{"formula": "Sc₂AlN₃", "sg": "P3̄m1, no. 164", "case": "(101̄0) slab, t_film = 5.3 Å", "xc": "PBEsol", "computed band gap [eV]": 1.72}
{"formula": "CoPtAuCu", "sg": "Pmm2, no. 25", "case": "(110) slab, t_film = 8.9 Å", "xc": "PBE", "computed band gap [eV]": 0.00}
{"formula": "ordered InP₀.₅As₀.₅", "sg": "P3m1, no. 156", "case": "(112̄0) slab, t_film = 4.3 Å", "xc": "HSE03", "computed band gap [eV]": 2.40}
{"formula": "LaYSc₂O₆", "sg": "Cm, no. 8", "case": "(010) slab, t_film = 6.9 Å", "xc": "HSE06", "computed band gap [eV]": 3.86}
{"formula": "ordered GaTe₀.₅Se₀.₅", "sg": "Cm, no. 8", "case": "2D sheet, thickness of 2 layers", "xc": "PBE0@PBE", "computed band gap [eV]": 2.78, "experiment": "GaTe0.5Se0.5 (alloy, monoclinic, C2/m): band gap 1.8 eV (nanostructure, photoluminescence)"}
{"formula": "ordered AlAs₀.₅Sb₀.₅", "sg": "Cm, no. 8", "xc": "revPBE", "computed band gap [eV]": 1.10}
{"formula": "silicon-I", "case": "(111) slab, H-capped slab of thickness 12.6 Å", "xc": "HSEsol", "computed band gap [eV]": 1.53, "experiment": "bulk Si (cubic, Fd-3m): band gap 1.12 eV (298 K)"}
{"formula": "half-Heusler TiPtGe", "sg": "F-43m", "case": "(110) surface, 4.2 Å film", "xc": "LDA", "remark": "doubtful: the gap is so narrow that the bands may be crossed or inverted", "computed band gap [eV]": 0.02}
{"formula": "NaCl-type rubidium bromide", "case": "(110) slab, t_film = 14.9 Å", "xc": "r2SCAN+D4", "computed band gap [eV]": 4.44, "experiment": "bulk RbBr (rocksalt, Fm-3m): band gap 7.4 eV"}
{"formula": "rutile tin dioxide", "case": "(100) slab, t_film = 7.1 Å", "xc": "PBEsol", "computed band gap [eV]": 1.68, "experiment": "bulk SnO2 (P42/mnm): band gap 3.5 eV (approximate)"}
{"formula": "NaBiS₂ (sodium bismuth sulfide)", "sg": "R3̄m, no. 166", "xc": "r2SCAN+D3(BJ)", "computed band gap [eV]": 1.85, "experiment": "NaBiS2 (alloy, Fm-3m): band gap 1.4 eV (nanostructure, optical absorption)"}
{"formula": "LaYRu6Si4", "sg": "P6/mmm", "xc": "revTPSS", "computed band gap [eV]": 0.00}
{"formula": "Ga3PAs2", "sg": "I-4m2", "xc": "PBEsol", "computed band gap [eV]": 0.84}
{"formula": "ordered InAl₀.₅Ga₀.₅O₃", "sg": "R3, no. 146", "xc": "PBEsol", "computed band gap [eV]": 2.12}
{"formula": "ordered AlP₀.₂As₀.₈", "sg": "R3m, no. 160", "case": "(112̄0) slab, t_film = 4.0 Å", "xc": "HSE06", "computed band gap [eV]": 2.71}
{"formula": "ordered PdGe₀.₅Si₀.₅", "sg": "Pmn2₁, no. 31", "case": "(100) slab, t_film = 3.5 Å", "xc": "revPBE", "computed band gap [eV]": 0.00}
{"formula": "Al₃P₂As", "sg": "P3m1, no. 156", "case": "(112̄0) slab, t_film = 7.8 Å", "xc": "LDA", "computed band gap [eV]": 1.22}
{"formula": "wurtzite gallium arsenide", "case": "(101̄0) slab, t_film = 6.9 Å", "xc": "PBEsol", "computed band gap [eV]": 1.17, "experiment": "bulk GaAs (zincblende, F-43m): band gap 1.4 eV"}
{"formula": "InGa₂P₃", "sg": "P3m1, no. 156", "xc": "r2SCAN", "computed band gap [eV]": 1.46}
{"formula": "Cu3Zn2", "sg": "Immm", "case": "(001) surface, 20.0 Å film", "xc": "PBEsol", "computed band gap [eV]": 0.00}
{"formula": "PtPb", "sg": "P63/mmc", "case": "(11-20) surface, 4.3 Å film", "xc": "PBE", "computed band gap [eV]": 0.00}
{"formula": "Ti₂BC", "case": "(100) surface slab, approximately 9 Å thick, indexed in the ordered unit cell, with Zr on the outermost Ti sites", "xc": "PBEsol", "computed band gap [eV]": 0.00}
{"formula": "Li₂CdSiGe₂", "sg": "R3m, no. 160", "case": "(112̄0) slab, t_film = 4.3 Å", "xc": "PBE", "computed band gap [eV]": 0.45}
{"formula": "Ca₂PbO₄ (calcium plumbate)", "sg": "Pbam, no. 55", "xc": "HSE06@PBE", "computed band gap [eV]": 2.54, "experiment": "band gap 2.94 eV (orthorhombic, powder)"}
{"formula": "GaAlN2", "sg": "P3m1", "case": "(11-20) surface, 9.4 Å film", "xc": "HSE06@PBE", "computed band gap [eV]": 3.62}
{"formula": "WGeSi", "sg": "Cmcm, no. 63", "case": "(010) slab, t_film = 8.1 Å", "xc": "PBE", "computed band gap [eV]": 0.00}
{"formula": "ordered AlAs₀.₅P₀.₅", "sg": "P4̄m2, no. 115", "xc": "GW (G0W0 from PBE)", "computed band gap [eV]": 1.86}
{"formula": "Hf₂ZrSi₃O₁₂", "sg": "P1, no. 1", "xc": "PBE", "computed band gap [eV]": 4.82}
{"formula": "Ta₂O₅ (tantalum pentoxide)", "sg": "Cmmm, no. 65", "case": "(010) slab, t_film = 19.5 Å", "xc": "HSE03", "computed band gap [eV]": 2.10, "experiment": "bulk Ta2O5 (phase not stated): band gap 4.2 eV (300 K)"}
{"formula": "ordered AlP₀.₂₅As₀.₇₅", "sg": "Pm, no. 6", "xc": "PBEsol", "computed band gap [eV]": 1.56}
{"formula": "fluorite strontium fluoride", "sg": "Fm3̄m, no. 225", "case": "(110) slab, t_film = 8.0 Å", "xc": "HSE06@PBE", "computed band gap [eV]": 7.56}
{"formula": "LiSi2N3", "sg": "Cmc21", "case": "(110) surface, 13.8 Å film", "xc": "HSE06@PBE", "computed band gap [eV]": 5.04, "experiment": "bulk LiSi2N3 (Cmc21): optical gap 6.4 eV (the energy of exciton creation, at an unstated temperature, by diffuse reflectance)"}